{"compound": "praseodymium hexaboride", "space_group": "Pm3̄m, no. 221", "observed": "a = 4.13 Å (cubic, X-ray diffraction)", "method": "PBEsol", "unit-cell edge length a [Å]": 4.122}
{"compound": "lakargiite (calcium zirconium trioxide)", "observed": "a = 5.759, b = 8.007, c = 5.583 Å (diffraction, on the paper's own axes)", "method": "r2SCAN", "unit-cell edge length a [Å]": 5.771, "lattice parameter b [Å]": 8.013, "c-axis length [Å]": 5.579}
{"compound": "perovskite terbium scandate", "observed": "a = 5.73, b = 7.916, c = 5.464 Å (orthorhombic perovskite, Pnma setting, powder X-ray diffraction, on the paper's own axes)", "method": "vdW-DF-cx", "unit-cell edge length a [Å]": 5.718, "lattice parameter b [Å]": 7.874, "c-axis length [Å]": 5.416}
{"compound": "beryl (Be₃Al₂Si₆O₁₈)", "observed": "a = 9.208, c = 9.175 Å (beryl, synthetic)", "method": "LAK", "unit-cell edge length a [Å]": 9.228, "c-axis length [Å]": 9.194}
{"compound": "dysprosium sesquisulfide", "space_group": "Pnma, no. 62", "observed": "a = 7.282, b = 3.878, c = 15.14 Å (295 K, powder X-ray diffraction, on the paper's own axes)", "method": "LDA", "unit-cell edge length a [Å]": 7.114, "lattice parameter b [Å]": 3.807, "c-axis length [Å]": 14.822}
{"compound": "wurtzite beryllium monoxide", "space_group": "P6₃mc, no. 186", "observed": "a = 2.7, c = 4.384 Å (hexagonal)", "method": "LAK", "unit-cell edge length a [Å]": 2.703, "c-axis length [Å]": 4.390}
{"compound": "Li3Al2", "space_group": "R-3m", "observed": "a = 4.482, c = 14.18 Å (powder X-ray diffraction)", "method": "r2SCAN", "unit-cell edge length a [Å]": 4.457, "c-axis length [Å]": 14.115}
{"compound": "LaPt", "space_group": "Cmcm, no. 63", "observed": "a = 3.974, b = 11.037, c = 4.558 Å (on the paper's own axes)", "method": "vdW-DF2", "unit-cell edge length a [Å]": 4.116, "lattice parameter b [Å]": 11.834, "c-axis length [Å]": 4.649}
{"compound": "Gd₅Si₃", "space_group": "P6₃/mcm, no. 193", "observed": "a = 8.51 Å", "method": "r²SCAN+D3", "unit-cell edge length a [Å]": 8.568, "c-axis length [Å]": 6.307}
{"compound": "gadolinium orthoaluminate perovskite", "space_group": "Pnma, no. 62", "observed": "a = 5.29, b = 7.44, c = 5.25 Å (powder XRD, on the paper's own axes)", "method": "rev-vdW-DF2", "unit-cell edge length a [Å]": 5.333, "lattice parameter b [Å]": 7.468, "c-axis length [Å]": 5.260}
{"compound": "FeSi-type manganese silicide", "observed": "a = 4.557 Å (cubic)", "method": "PBE", "unit-cell edge length a [Å]": 4.518}
{"compound": "terbium(III) phosphate", "space_group": "I4₁/amd, no. 141", "observed": "a = 6.931, c = 6.061 Å (diffraction)", "method": "r²SCANh", "unit-cell edge length a [Å]": 6.912, "c-axis length [Å]": 6.033}
{"compound": "Zr2SnC MAX phase", "space_group": "P63/mmc", "observed": "a = 3.358, c = 14.57 Å (211 MAX phase)", "method": "r2SCAN", "unit-cell edge length a [Å]": 3.381, "c-axis length [Å]": 14.610}
{"compound": "iseite (Mn₂Mo₃O₈)", "observed": "a = 5.795, c = 10.265 Å (12 K, X-ray powder diffraction)", "method": "r2SCAN", "unit-cell edge length a [Å]": 5.782, "c-axis length [Å]": 10.231}
{"compound": "chalcopyrite AgFeSe₂", "method": "optB88-vdW", "unit-cell edge length a [Å]": 5.919, "c-axis length [Å]": 10.935}
{"compound": "LaNiO2", "space_group": "P4/mmm", "observed": "a = 3.958, c = 3.363 Å (infinite-layer tetragonal, 300 K, powder XRD)", "method": "BLYP", "unit-cell edge length a [Å]": 4.021, "c-axis length [Å]": 3.436}
{"compound": "CsCl-type ScPt", "observed": "a = 3.27 Å (CsCl type)", "method": "rev-vdW-DF2", "unit-cell edge length a [Å]": 3.279}
{"compound": "La₂ZrS₅", "space_group": "Pnma, no. 62", "observed": "a = 11.478, b = 8.201, c = 7.38 Å (100 K, diffraction, on the paper's own axes)", "method": "r²SCAN+D3", "unit-cell edge length a [Å]": 11.487, "lattice parameter b [Å]": 8.213, "c-axis length [Å]": 7.391}
{"compound": "Heusler Ni2VSn", "space_group": "Fm-3m", "observed": "a = 6.035 Å (diffraction)", "method": "optB86b-vdW", "unit-cell edge length a [Å]": 6.008}
{"compound": "filled skutterudite CeFe₄P₁₂", "observed": "a = 7.786 Å (filled skutterudite, cubic, single crystal, 150 K, synchrotron X-ray azimuthal scan of 002 reflection at 7161.2 eV)", "method": "PBE", "unit-cell edge length a [Å]": 7.787}
{"compound": "AlB2-type hafnium diboride", "space_group": "P6/mmm, no. 191", "observed": "a = 3.142, c = 3.476 Å (hexagonal)", "method": "r²SCAN+rVV10", "unit-cell edge length a [Å]": 3.132, "c-axis length [Å]": 3.471}
{"compound": "neodymium(III) phosphate", "space_group": "P2₁/c, no. 14", "observed": "b = 6.956 Å (powder X-ray diffraction, on the paper's own axes)", "method": "PBE", "unit-cell edge length a [Å]": 6.455, "lattice parameter b [Å]": 7.053, "c-axis length [Å]": 8.209, "beta [°]": 125.76}
{"compound": "magnesium dibromide", "space_group": "P3̄m1, no. 164", "observed": "a = 3.82 Å (CdI2 type)", "method": "PBEsol", "unit-cell edge length a [Å]": 3.818, "c-axis length [Å]": 6.606}
{"compound": "barium nickel tantalate", "space_group": "P3̄m1, no. 164", "observed": "a = 5.755, c = 7.075 Å (diffraction)", "method": "HSEsol", "unit-cell edge length a [Å]": 5.700, "c-axis length [Å]": 7.015}
{"compound": "2H-WSe2", "space_group": "P63/mmc", "observed": "a = 3.289, c = 12.988 Å", "method": "r2SCAN", "unit-cell edge length a [Å]": 3.314, "c-axis length [Å]": 13.721}
{"compound": "CeCo₃B₂", "space_group": "P6/mmm, no. 191", "observed": "a = 5.057 Å (298 K)", "method": "r²SCAN+rVV10", "unit-cell edge length a [Å]": 5.109, "c-axis length [Å]": 2.889}
{"compound": "orthorhombic perovskite lanthanum scandium oxide", "observed": "a = 5.791, b = 8.095, c = 5.68 Å (diffraction, on the paper's own axes)", "method": "HSE06", "unit-cell edge length a [Å]": 5.786, "lattice parameter b [Å]": 8.079, "c-axis length [Å]": 5.654}
{"compound": "half-Heusler HfCoSb", "observed": "a = 6.038 Å", "method": "r²SCANh", "unit-cell edge length a [Å]": 6.010}
{"compound": "La₅Si₃", "space_group": "I4/mcm, no. 140", "observed": "a = 7.953, c = 14.04 Å (Cr5B3 type)", "method": "HSEsol", "unit-cell edge length a [Å]": 7.959, "c-axis length [Å]": 13.728}
{"compound": "HgCdSBr", "space_group": "Cmmm, no. 65", "method": "PBEsol", "unit-cell edge length a [Å]": 9.528, "lattice parameter b [Å]": 16.545, "c-axis length [Å]": 5.396}
{"compound": "KEuPSe₄", "space_group": "P2₁/m, no. 11", "observed": "a = 6.847, b = 6.952, c = 9.044 Å (crystal structure refinement, on the paper's own axes)", "method": "PBEsol", "unit-cell edge length a [Å]": 6.685, "lattice parameter b [Å]": 6.816, "c-axis length [Å]": 9.107, "beta [°]": 108.08}
{"compound": "KCu₄AsS₄", "space_group": "P2₁, no. 4", "method": "BLYP", "remark": "it relaxed far from the starting structure", "unit-cell edge length a [Å]": 6.766, "lattice parameter b [Å]": 6.726, "c-axis length [Å]": 10.554, "beta [°]": 106.52}